DFT results

ferroelectric LiNbO3 (R3c) by AM05 → volume 10.6 Å³ per atom [measured: volume = 10.62 Å³/atom (diffraction)]
CaF2-type cobalt disilicide by PBE → volume 12.8 Å³ per atom [measured: volume = 12.87 Å³/atom (diffraction)]
cobalt thiophosphate (CoPS3) (C2/m) by r²SCAN0 → volume 20.4 Å³ per atom
scheelite zirconium orthogermanate by rVV10 → volume 10.9 Å³ per atom [measured: volume = 10.41 Å³/atom (diffraction)]